Simulation summary

PBE predicts that O3-NaCrO2 (space group R-3m) (-3% uniaxial strain along [1-100]) (remark: not the ground state) has a total magnetic moment per atom of 0.75 Bohr magnetons per atom. SevenNet-l3i5 (machine-learned potential) predicts that In2CO (space group R-3m, No. 166) has a formation enthalpy of 0.02 eV atom⁻¹. PET-OMat-S (machine-learned potential) gives B2 NiMn (space group Pm-3m) (remark: without LO-TO splitting) a highest phonon wavenumber at q = 0 (without LO–TO splitting) of 243 cm^-1. LDA gives RbLaO2 (rubidium lanthanum oxide) (space group R-3m, No. 166) (remark: without LO-TO splitting) a highest phonon wavenumber at q = 0 (without LO–TO splitting) of 421 cm^-1. LDA gives TaTiO4 (tantalum titanium oxide) (space group P-421m, No. 113) (with the lattice vectors of TaNbO4) a total magnetic moment per atom of 0.00 Bohr magnetons per atom. r²SCAN predicts that CuZn2O3 (copper zinc oxide) (space group P3m1, No. 156) has a DOS within ~0.2 eV of E_F of 0.486 states/eV per atom. PET-OMat-S (machine-learned potential) predicts that Fe2Pt3Ni3 intermetallic (space group Pmmm, No. 47) has a formation enthalpy of -0.18 eV atom⁻¹. LDA gives Sn2PbSi5 (space group Cmm2) (+1% biaxial strain in the (001) plane) a DOS within ~0.2 eV of E_F of 0.058 states/eV per atom. SevenNet-0 (machine-learned potential) gives BaSrZr2O6 (barium strontium zirconium oxide) (space group Amm2, No. 38) ((001) biaxial strain, ε = +1%) an average volume per atom of 15.3 A^3/atom. optB86b-vdW gives ordered MoS1.5Te0.5 (space group Pmn21, No. 31) (remark: doubtful: it includes the strain energy of another functional's geometry) a formation enthalpy of -0.84 eV atom⁻¹. LDA predicts that LiMn2Te4 (space group Fd-3m) (no spin) has a computed band gap of 0.00 eV. SevenNet-0 (machine-learned potential) predicts that wurtzite cadmium(II) telluride (space group P63mc, No. 186) (remark: without LO-TO splitting) has a highest phonon wavenumber at q = 0 (without LO–TO splitting) of 128 cm^-1. In the lab, CdTe (F-43m) shows a highest zone-centre phonon of 141 cm⁻¹ (Raman scattering). PET-MAD-S 1.6 (machine-learned potential) predicts that Ta3VO10 (tantalum vanadium oxide) (space group Pm, No. 6) ((100) biaxial strain, ε = +0.75%) has a strain energy E_s of 1.855 meV per atom and a mean in-plane normal stress in the tension-positive convention of 2.950 GPa. r²SCAN predicts that Pb6SiO8 (space group P63mc, No. 186) has a CBM effective mass of 0.42 mₑ. RPBE predicts that ZnSc2TiO6 (zinc scandium titanium oxide) (space group R3, No. 146) has an average volume per atom of 11.7 A^3/atom. PBE gives ZrHf2TiSi4 (zirconium hafnium titanium silicide) (space group Pmm2, No. 25) (remark: doubtful: the k-mesh, or the interpolation on it, may be too coarse) a DOS within ~0.2 eV of E_F of 0.443 states/eV per atom. LDA predicts that Y2GaIn2As (yttrium gallium indium arsenide) (space group Amm2, No. 38) (under 1 GPa pressure) has an average volume per atom of 21.4 A^3/atom. HSE06@PBE gives SrCaHf2O6 (strontium calcium hafnium oxide) (space group P4/mmm, No. 123) (under 12 GPa pressure) a computed band gap of 5.64 eV. SevenNet-0 (machine-learned potential) predicts that SnWO5 (space group Pm) (+1.5% biaxial strain in the (001) plane, other dimensions held) has a strain energy E_s of 7.902 meV per atom and a mean in-plane normal stress in the tension-positive convention of 5.717 GPa. PW91 predicts that MoIr (space group R-3m) has an average volume per atom of 15.2 A^3/atom. In the lab, MoIr (Pmma) shows a volume of 14.64 Å³/atom (diffraction). LDA gives Ba2FeTaO6 (barium iron tantalate) (space group P4/mmm, No. 123) a formation enthalpy of -2.93 eV atom⁻¹. SevenNet-l3i5 (machine-learned potential) predicts that Fe2ScIn3S8 (iron scandium indium sulfide) (space group R-3m, No. 166) has an average volume per atom of 21.4 A^3/atom. LDA predicts that In3AlO6 (space group R3) (+0.8% biaxial strain in the (0001) plane) has a computed band gap of 1.32 eV. PBE+D3(BJ) predicts that LuOI (lutetium oxide iodide) (space group P4/nmm, No. 129) ((001) biaxial strain, ε = +2%) has an a-axis lattice constant of 3.932 Å, a c of 8.944 Å, a ρ of 7.635 g/cm^3, a mean NN distance of 2.601 Å, a shortest bond length from I to its first coordination sphere of 3.349 Å and a maximum first-shell bond length around iodine of 4.176 Å. As measured, unstrained LuOI (P4/nmm) has a = 3.858, c = 9.189 Å. PBEsol predicts that B1 gallium(III) nitride has a Poisson's ratio ν_H in the Hill approximation of 0.229, a polycrystalline longitudinal elastic wave velocity v_l of 7.686 km/s, a transverse elastic wave velocity in the polycrystal of 4.559 km/s and a Θ_D (elastic) of 712.0 K. Experiment gives GaN (P63mc) a Poisson's ratio of 0.255 (isotropic average of measured elastic constants), a longitudinal speed of sound of 7.799 km/s (single crystal, average of measured single-crystal elastic constants), a transverse speed of sound of 4.44 km/s (from the single-crystal elastic constants) and a Debye temperature of 600 K (298 K). PBEsol gives InSbPAs (space group Pmm2, No. 25) ((010) biaxial strain, ε = +1.5%) an a-axis lattice constant of 4.040 Å, a unit cell dimension b of 5.503 Å, a c of 4.129 Å, a ρ of 6.195 g/cm^3, a mean NN distance of 2.685 Å and a shortest bond length from P to its first coordination sphere of 2.672 Å. r²SCAN gives ordered VGe0.5Sn0.5 (space group P3m1, No. 156) a formation enthalpy of 0.32 eV atom⁻¹. PBEsol predicts that CuZn5O6 (space group P3m1) (+0.75% shear strain between [11-20] and [0001]) (remark: doubtful) has a DOS within ~0.4 eV of E_F of 0.244 states/eV per atom and a spin polarization near the Fermi level of -23.46 %. SCAN predicts that half-Heusler yttrium palladium bismuthide (remark: without LO-TO splitting) has a highest phonon wavenumber at q = 0 (without LO–TO splitting) of 164 cm^-1. PBEsol predicts that Zr4CAs4 (space group I4/mmm, No. 139) ((001) biaxial strain, ε = -3.6%) has a strain energy E_s of 23.76 meV per atom and a mean in-plane normal stress in the tension-positive convention of -4.329 GPa. PBEsol predicts that NiTi3 intermetallic (space group R-3m, No. 166) (with the lattice vectors of NiAl3) has a DOS within ~0.2 eV of E_F of 1.208 states/eV per atom, an average Fermi velocity of 2.504 10⁵ m/s, a direction-averaged Drude plasma frequency of 4.159 eV, a basal-plane Drude plasma energy ħω_p of 4.697 eV, a Drude plasma frequency for light polarized along c of 2.784 eV and a bulk resistivity × MFP, directional mean of 8.244 10⁻¹⁶ Ω m². r²SCAN predicts that B1 sodium hydride (remark: without LO-TO splitting) has a highest phonon wavenumber at q = 0 (without LO–TO splitting) of 542 cm^-1. Experiment gives it a highest zone-centre phonon of 500.3 cm⁻¹ (powder, zone-centre TO phonon).